{"compound": "VWSn", "space_group": "I4/mmm", "system": "(110) surface, 8.9 Å film", "method": "DFT-PBEsol", "work function [eV]": 4.73}
{"compound": "AlAg4La5 (110)", "space_group": "P4/mmm", "system": "film 10.6 angstroms in thickness", "method": "r2SCAN+SOC", "work function [eV]": 2.84}
{"compound": "Cu4Pt5 (100)", "space_group": "I4/mmm", "system": "film 4.0 angstroms in thickness", "method": "DFT (r2SCAN)", "work function [eV]": 4.92}
{"compound": "AlScGe (100)", "space_group": "C2/m", "system": "film 16.4 angstroms in thickness", "method": "HSE12+SOC", "work function [eV]": 3.50}
{"compound": "bcc V (10-10)", "system": "film 11.1 angstroms in thickness", "method": "DFT (LDA)", "work function [eV]": 4.25, "measured": "V (Im-3m): work function = 4.44 eV (contact potential)"}
{"compound": "NiRuSc2 (110)", "space_group": "P4/mmm", "system": "film 11.2 angstroms in thickness", "method": "BEEF-vdW", "work function [eV]": 4.04}
{"compound": "WNb8 (110)", "space_group": "I4/mmm", "system": "film 13.8 angstroms in thickness", "method": "hybrid DFT (HSE06)", "work function [eV]": 4.66}
{"compound": "GaRhRuTa (100)", "space_group": "I-4m2", "system": "film 4.1 angstroms in thickness", "method": "DFT (r2SCAN)", "work function [eV]": 4.49}
{"compound": "Zr4ZnIn", "space_group": "C2/m", "system": "(110) surface, 10.9 Å film", "method": "DFT (r2SCAN)", "work function [eV]": 3.76}
{"compound": "AgSeO3", "system": "neutral Se vacancy in a sheet, 20-atom cell", "method": "DFT (r2SCAN)", "remark": "doubtful", "work function [eV]": 6.47}
{"compound": "Ru2ZnAl3", "space_group": "P4/mmm", "system": "(110) surface, 8.8 Å film", "method": "hybrid DFT (HSE06)", "work function [eV]": 4.62}
{"compound": "face-centered cubic Pt (110)", "system": "film 9.7 angstroms in thickness", "method": "DFT (r2SCAN)", "work function [eV]": 5.23, "measured": "work function = 5.4 eV ((110) face)"}
{"compound": "Ru (0001)", "space_group": "R-3m", "system": "film 17.1 angstroms in thickness", "method": "optB86b-vdW", "work function [eV]": 5.23, "measured": "Ru (P63/mmc): work function = 5.52 eV (single crystal, (0001) face, photoemission)"}
{"compound": "PbZnYb (10-10)", "space_group": "P63mc", "system": "film 16.3 angstroms in thickness", "method": "DFT (LDA)", "work function [eV]": 4.41}
{"compound": "MoAs2 (110)", "space_group": "Cmc21", "system": "film 9.3 angstroms in thickness", "method": "optB88-vdW", "work function [eV]": 4.96}
{"compound": "SnAlMn4C2 (11-20)", "space_group": "P-6m2", "system": "film 7.3 angstroms in thickness", "method": "DFT (r2SCAN)", "remark": "not the ground state; doubtful", "work function [eV]": 4.19}